DFT results

Q: What does HSE give for K2La4Al3Nb2WO18 (P-3)?
A: The volume is 11.8 Å³/atom.

In experiments on Bi2O3 (P-421c), the volume is 16.88 Å³/atom (diffraction).
Task: estimate the r²SCAN result for Bi2O3 (P3_1, No. 144) (spin polarization neglected).
Answer: volume 17.4 Å³/atom